## Bi2Fe2O5 (P-3)
r2SCAN+U+rVV10 results
formation energy per atom: -1.4 eV per atom

## Ge2TeO6 (P-31m)
r2SCAN meta-GGA results
net spin moment: 0.0 μ_B/atom

## Li4SrLa3V6O18 (P4/mmm)
r2SCAN meta-GGA results
remark: the magnetic order is undecided
net spin moment: 0.0 μ_B/atom

## VPd5 (Cmmm), double counting: fixed, bands: pbesol, kelvin: 600
PBEsol+DMFT at 600 K with a fixed double counting, paramagnetic results
Eg (DMFT, paramagnetic): 0.0 eV
mass enhancement m*/m from DFT+DMFT: 1.60
DMFT electronic specific heat coefficient per formula unit: 30.0 mJ/(mol K²)
largest long-time local moment (z component, paramagnetic DMFT): 1.04 μB
largest equal-time local moment ⟨m_z²⟩^(1/2) from dynamical mean-field theory (DMFT): 2.13 μB

## CuCd2AuS4 (Cmmm)
r2SCANh results
formation energy per atom: -0.4 eV per atom

## LuFeBC (Pmc21)
r2SCAN meta-GGA results
spin polarization ratio at the Fermi energy (absolute value): 25 %
energy by which FM order is favored over the best competing order: 33 meV per magnetic atom

## Ga2SiO3 (P1)
r2SCAN meta-GGA results
net spin moment: 0.0 μ_B/atom

## Fe3SnSi (P-6m2)
r2SCAN meta-GGA results
net spin moment: 1.4 μ_B/atom

## Ba2Ag2PbBi2Te4 (P-3m1)
HSE06 with spin-orbit coupling results
calculated band gap: 0.4 eV

## SrSnSb2 (P212121)
r2SCAN+rVV10 results
cell volume per atom: 34 Å3/atom

## Zr4TaB2 (Cmc21)
r2SCAN meta-GGA results
formation energy per atom: -0.4 eV per atom

## Cu2MnSiO4 (I-42m), start: HSE06
spin-polarised G₀W₀@HSE06 results
onset of empty d states above EC in HSE06-based G0W0: 3.18 eV

## ZnHfN (P4/nmm)
r2SCAN meta-GGA results
formation energy per atom: -1.2 eV per atom

## KBe16Sb5O28 (Cmm2)
r2SCAN meta-GGA results
cell volume per atom: 9 Å3/atom

## NbFe2(0001) surface (P6222)
r2SCAN+rVV10 results
vacuum work function: 4.5 eV

## Mn4Al11 (P-1), (1-20) surface
r2SCAN meta-GGA results
vacuum work function: 4.2 eV

## ScSi3N5 (P63/mmc)
r2SCAN meta-GGA results
formation energy per atom: -1.1 eV per atom

## Ge2WO5 (P-1)
r2SCAN meta-GGA results
crystallographic density Dx: 7.04 g/cc
formation energy with respect to competing phases: 83 meV atom⁻¹
cohesive energy: 5.51 eV per atom

## EuTiCr3As5 (P3m1)
r2SCAN meta-GGA results
cell volume per atom: 19 Å3/atom

## VO(110) surface (Pbcm)
r2SCAN meta-GGA results
vacuum work function: 3.1 eV

## La2MgGeO6 (R3)
r2SCAN+U results
crystallographic density Dx: 6.64 g/cc
formation energy with respect to competing phases: 44 meV atom⁻¹

## AlGe3MoN5 (Pca21)
r2SCAN meta-GGA results
cell volume per atom: 13 Å3/atom

## CaLaCuFeO5 (P4mm)
r2SCAN+U results
cell volume per atom: 12 Å3/atom

## Tb2CuO4 (Cmce)
r2SCAN+U results
cell volume per atom: 13 Å3/atom

## tetragonal PtS
HSE06 hybrid DFT results
cell volume per atom: 19 Å3/atom
experimental value: volume 18.36 Å³/atom (diffraction)

## ZrW (R-3m)
r2SCAN meta-GGA results
cell volume per atom: 20 Å3/atom

## SrMgFe4O8 (P-31m)
HSE06 hybrid DFT results
net spin moment: 0.0 μ_B/atom

## BaSnSb2S6 (C2/c)
r2SCAN meta-GGA results
crystallographic density Dx: 4.12 g/cc
formation energy with respect to competing phases: 34 meV atom⁻¹

## Mn2Al3 (P4132)
PBEsol+DMFT at 600 K with a fixed double counting, paramagnetic results
Eg (DMFT, paramagnetic): 0.0 eV
mass enhancement m*/m from DFT+DMFT: 1.94
DMFT electronic specific heat coefficient per formula unit: 11.8 mJ/(mol K²)
largest equal-time local moment ⟨m_z²⟩^(1/2) from dynamical mean-field theory (DMFT): 2.28 μB
largest long-time local moment (z component, paramagnetic DMFT): 1.00 μB
experimental value: Mn2Al3 (phase not stated): band gap 0 eV (metallic, no gap)

## CrSi3 (P-1)
r2SCAN meta-GGA results
cell volume per atom: 14 Å3/atom

## Mn3Co2Ge3 (P63/mcm)
r2SCAN meta-GGA results
net spin moment: 1.4 μ_B/atom

## Fe3ScO6 (Ia-3)
r2SCAN+U, by a search for non-collinear orders results
net moment μ_net with unconstrained spin directions: 0.00 μB per formula unit